Simulation summary

Cs2TeI6 (Fm-3m) | PBEsol | length of lattice vector a 11.61 Å | D_calc 4.904 g cm⁻³ | average nearest-neighbour interatomic distance 3.193 Å | minimum distance from Te to its nearest neighbors 2.932 Å | longest Te–X distance (X = first-shell neighbor) 2.932 Å [experiment: a = 11.72 Å (cubic), density 4.7 g/cm³ (cubic)]
CGeTi₂ MAX phase (P6₃/mmc) | PBEsol | length of lattice vector a 3.053 Å | c-axis length 12.88 Å | D_calc 5.760 g cm⁻³ | average nearest-neighbour interatomic distance 2.258 Å [experiment: a = 3.079 Å (powder), density 5.68 g/cm³ (theoretical density from lattice parameters)]
half-Heusler YNiBi (F-43m) | PBEsol | length of lattice vector a 6.390 Å | D_calc 9.078 g cm⁻³ | average nearest-neighbour interatomic distance 2.767 Å [experiment: a = 6.408 Å (powder XRD)]
zinc-blende HgSe (F-43m) | r2SCAN | length of lattice vector a 6.193 Å | D_calc 7.818 g cm⁻³ | average nearest-neighbour interatomic distance 2.682 Å | minimum distance from Hg to its nearest neighbors 2.682 Å | longest Hg–X distance (X = first-shell neighbor) 2.682 Å [experiment: a = 6.074 Å (zinc blende), density 8.11 g/cm³ (zinc blende)]
ZB AsGa, at 4 GPa | PBEsol | length of lattice vector a 5.565 Å | D_calc 5.573 g cm⁻³ | average nearest-neighbour interatomic distance 2.410 Å | minimum distance from As to its nearest neighbors 2.410 Å | longest As–X distance (X = first-shell neighbor) 2.410 Å | ΔV/V_0 -4.970 % [experiment: AsGa (F-43m) at ambient pressure: a = 5.65 Å (300 K), density 5.32 g/cm³ (semi-insulating)]
rutile O₂Sn (P4₂/mnm), starting from the rutile prototype | PBEsol | length of lattice vector a 4.773 Å | c-axis length 3.217 Å | D_calc 6.830 g cm⁻³ | average nearest-neighbour interatomic distance 2.067 Å | shortest interatomic distance involving Sn 2.067 Å [experiment: a = 4.75, c = 3.19 Å (rutile type), density 6.95 g/cm³ (298 K)]
orthorhombic B₂Os, under biaxial strain of +1.2% in the (010) plane | PBEsol | length of lattice vector a 2.897 Å | b-axis lattice constant 4.633 Å | c-axis length 4.112 Å | D_calc 12.75 g cm⁻³ | average nearest-neighbour interatomic distance 1.933 Å | minimum distance from Os to its nearest neighbors 2.182 Å [experiment: B2Os (Pmmn): a = 2.873 Å (powder XRD, on the paper's own axes); unstrained B2Os (orthorhombic, Pmmn): density 12.83 g/cm³ (theoretical density)]
B2AsSb (P-4m2) | PBEsol | length of lattice vector a 3.535 Å | c-axis length 5.021 Å | D_calc 5.777 g cm⁻³ | average nearest-neighbour interatomic distance 2.140 Å | minimum distance from Sb to its nearest neighbors 2.228 Å | longest Sb–X distance (X = first-shell neighbor) 2.228 Å
Mo₂TaW (Fm3̄m) | PBEsol | length of lattice vector a 6.334 Å | D_calc 14.55 g cm⁻³ | average nearest-neighbour interatomic distance 2.743 Å
C₂Ca-I (I4/mmm) | r2SCAN | length of lattice vector a 3.873 Å | c-axis length 6.406 Å | D_calc 2.216 g cm⁻³ | average nearest-neighbour interatomic distance 1.695 Å | minimum distance from Ca to its nearest neighbors 2.576 Å | longest Ca–X distance (X = first-shell neighbor) 2.809 Å [experiment: a = 3.88, c = 6.37 Å (C2Ca I, tI6), density 2.22 g/cm³ (C11 tetragonal)]
InN₂Sc (R3̄m) | PBEsol | length of lattice vector a 3.231 Å | c-axis length 31.36 Å | D_calc 6.599 g cm⁻³ | average nearest-neighbour interatomic distance 2.264 Å
cubic O₃Re (Pm3̄m) | PBEsol | length of lattice vector a 3.747 Å | D_calc 7.392 g cm⁻³ | average nearest-neighbour interatomic distance 1.874 Å | minimum distance from Re to its nearest neighbors 1.874 Å | longest Re–X distance (X = first-shell neighbor) 1.874 Å [experiment: a = 3.734 Å (simple cubic), density 7.424 g/cm³ (cubic, 293 K, X-ray density)]